Rh2CdSn (No. 225) (under 2.5 GPa) was studied in r2SCAN+rVV10, where its density of states within about 0.2 eV of the Fermi level equals 0.561 states/eV per atom and its mean Fermi velocity equals 4.034 10⁵ m/s.
PdMoTe4 (No. 10) (keeping the PtMoTe4 lattice) was studied in rSCAN, where its density of states within about 0.2 eV of the Fermi level equals 0.669 states/eV per atom.
Within PBEsol, Cu2SbBr (No. 166) is found to have a density of states within about 0.2 eV of the Fermi level of 0.342 states/eV per atom and a mean Fermi velocity of 6.914 10⁵ m/s.
Within r²SCAN, B1 germanium carbide (+3% equibiaxial strain in (001), other strain components zero) is found to have a density of states within about 0.2 eV of the Fermi level of 0.433 states/eV per atom, a mean Fermi velocity of 7.147 10⁵ m/s, an energy relative to the unstrained cell of 21.58 meV/atom and a mean in-plane stress, positive in tension of 10.53 GPa.
Within PBE, NiFe (No. 166) is found to have a density of states within about 0.2 eV of the Fermi level of 0.910 states/eV per atom, a mean Fermi velocity of 3.445 10⁵ m/s, a spin polarisation near the Fermi level of -61.82 % and a largest spin moment on one atom of 2.553 μB. Experimentally, Fe0.5Ni0.5 (alloy, Fm-3m) has an ordered moment of 2.6 μB (for Fe, neutron diffraction and magnetometry).
Within revPBE, HfWO4 (No. 123) (under uniaxial strain of +1.5% in the [001] direction) is found to have a density of states within about 0.2 eV of the Fermi level of 0.771 states/eV per atom.
Within PBE, ScWSiGe (Pmc21) is found to have a density of states within about 0.2 eV of the Fermi level of 0.635 states/eV per atom.
Within LAK, GeSn5 (P3m1) (-4.5% uniaxial strain along [0001], other dimensions held) is found to have a density of states within about 0.2 eV of the Fermi level of 0.055 states/eV per atom.
Within rVV10, WSnTe4 (No. 156) is found to have a density of states within about 0.2 eV of the Fermi level of 0.712 states/eV per atom.
HfMoC2 (P4/mmm) (on the lattice of TaMoC2) was studied in PBE, where its density of states within about 0.2 eV of the Fermi level equals 0.373 states/eV per atom and its mean Fermi velocity equals 7.019 10⁵ m/s.
Within WC, AgCu2Al (F-43m) is found to have a density of states within about 0.2 eV of the Fermi level of 0.261 states/eV per atom and a mean Fermi velocity of 12.63 10⁵ m/s.
Within PBE, MnP-type IrSi (Pnma) (+6.75% shear strain between [100] and [010]) is found to have a density of states within about 0.2 eV of the Fermi level of 0.391 states/eV per atom, an energy relative to the unstrained cell of 18.71 meV/atom and a shear stress of 5.877 GPa.
OsPt2 (No. 71) was studied in LDA (VWN), where its density of states within about 0.2 eV of the Fermi level equals 1.361 states/eV per atom and its mean Fermi velocity equals 3.479 10⁵ m/s.
Within GFN1-xTB (tight binding), Si5CGe4 (No. 160) ((0001) in-plane biaxial strain of +2%) is found to have a density of states within about 0.2 eV of the Fermi level of 0.054 states/eV per atom, an energy relative to the unstrained cell of 9.669 meV/atom and a mean in-plane stress, positive in tension of 3.681 GPa.
Within vdW-DF-cx, Ga2NP (No. 187) (remark: doubtful) is found to have a density of states within about 0.2 eV of the Fermi level of 0.099 states/eV per atom.
Within LDA, a freestanding sheet of ZrCl (zirconium monochloride) (biaxially strained in plane by -0.8%) is found to have a density of states within about 0.2 eV of the Fermi level of 0.268 states/eV per atom, an energy relative to the unstrained cell of 1.395 meV/atom and a mean in-plane stress, positive in tension of -1.191 N/m.
Within PBE, TiWZn6 (No. 123) ((001) in-plane biaxial strain of +1%) is found to have a density of states within about 0.2 eV of the Fermi level of 0.358 states/eV per atom.
Within rev-vdW-DF2, PbCdSe2 (P-6m2) is found to have a density of states within about 0.2 eV of the Fermi level of 0.360 states/eV per atom.
Within PBEsol, Ti6FeTeS (No. 174) is found to have a density of states within about 0.2 eV of the Fermi level of 1.001 states/eV per atom.
bcc niobium was studied in PBEsol, where its density of states within about 0.2 eV of the Fermi level equals 1.488 states/eV per atom, its mean Fermi velocity equals 5.719 10⁵ m/s, its Drude plasma energy (mean over directions) equals 9.407 eV and its resistivity times mean free path, ρλ (mean over directions) equals 3.848 10⁻¹⁶ Ω m². In the lab, it shows a plasma energy of 7.91 eV (from infrared Drude fit, optical) and a product of resistivity and mean free path of 3.72 10⁻¹⁶ Ω m² (the material constant of Mayadas et al.).
Within LAK, HgSnNAs (No. 160) is found to have a density of states within about 0.2 eV of the Fermi level of 0.455 states/eV per atom and a mean Fermi velocity of 3.940 10⁵ m/s.
L12 Ni3Fe (No. 221) was studied in PBEsol, where its density of states within about 0.2 eV of the Fermi level equals 0.757 states/eV per atom, its spin polarisation near the Fermi level equals -58.88 % and its largest spin moment on one atom equals 2.828 μB. As measured, Ni3Fe (Pm-3m) has an ordered moment of 2.97 μB (Cu3Au type, for Fe, ordered, neutron diffraction).
Within PBEsol, rock-salt hafnium carbide (No. 225) (under uniaxial strain of -2% in the [001] direction) is found to have a density of states within about 0.2 eV of the Fermi level of 0.140 states/eV per atom, an energy relative to the unstrained cell of 8.602 meV/atom and a uniaxial stress, positive in tension of -11.46 GPa.
Within LDA, PdNiZn2 (No. 123) (under uniaxial strain of +1.6% in the [110] direction) is found to have a density of states within about 0.2 eV of the Fermi level of 0.388 states/eV per atom and a mean Fermi velocity of 6.170 10⁵ m/s.
Within rSCAN, AuBSe2 (No. 156) is found to have a density of states within about 0.2 eV of the Fermi level of 0.263 states/eV per atom.
SnZnSe2 (P4/mmm) (on the lattice of SnZnTe2) was studied in PBE, where its density of states within about 0.2 eV of the Fermi level equals 0.523 states/eV per atom and its mean Fermi velocity equals 5.378 10⁵ m/s.
ordered Ta0.5Nb0.5P (No. 187) (under 4 GPa) was studied in r2SCAN+rVV10, where its density of states within about 0.2 eV of the Fermi level equals 0.148 states/eV per atom.
SnGe (F-43m) was studied in optB88-vdW, where its density of states within about 0.2 eV of the Fermi level equals 0.067 states/eV per atom.
Within PBEsol, Pt2Pd2GeNi (No. 47) (keeping the Pt2Pd2GeSi lattice) is found to have a density of states within about 0.2 eV of the Fermi level of 0.883 states/eV per atom, a spin polarisation near the Fermi level of -53.32 % and a largest spin moment on one atom of 0.852 μB.
Within rev-vdW-DF2, NiSiH6 (P4/mmm) is found to have a density of states within about 0.2 eV of the Fermi level of 0.178 states/eV per atom.
Within PBEsol, MoOsSe2Te2 (No. 10) is found to have a density of states within about 0.2 eV of the Fermi level of 0.546 states/eV per atom.
Mn3Ru3In2C2 (No. 99) (+3.6% [001]/[110] shear strain) was studied in PBEsol, where its density of states within about 0.2 eV of the Fermi level equals 0.652 states/eV per atom, its spin polarisation near the Fermi level equals -20.66 %, its largest spin moment on one atom equals 2.536 μB, its energy relative to the unstrained cell equals 4.782 meV/atom and its shear stress equals 3.329 GPa.